Computed values

| crystal | space group | case | functional | result | experimental value |
|---|---|---|---|---|---|
| CoSi | Fm3̄m, No. 225 | - | PBEsol | formation energy 0.05 eV per atom | CoSi (cubic, P213): formation enthalpy = -100.5 kJ/mol |
| PSe₃Sn | P2₁/c, No. 14 | -3% axial strain in the [100] direction | PBE | unit-cell parameter a 6.746 Å; b 7.926 Å; unit-cell parameter c 12.05 Å; theoretical density 4.779 g/cm3; mean nearest-neighbour (NN) spacing 2.349 Å; distance from phosphorus to the closest atom in its first coordination shell 2.199 Å | PSe3Sn (P21/c): a = 6.808, b = 7.682, c = 11.667 Å (single crystal, 293 K, single-crystal X-ray diffraction, on the paper's own axes); unstrained PSe3Sn (P21/c): density = 5.056 g/cm³ (single crystal, calculated from X-ray cell) |
| Ga₃InN₆Y₂ | P31m, No. 157 | (0001) in-plane biaxial strain of -2% | HSE06@PBE | calculated minimum vertical band gap 2.607 eV | - |
| Ga2AlAsSb2 | Imm2 | -3% biaxial strain in the (001) plane, other dimensions held | r2SCAN | total energy per atom referenced to zero strain 22.87 meV per atom; average in-plane stress (σxx + σyy)/2 (tensile > 0) -4.767 GPa | - |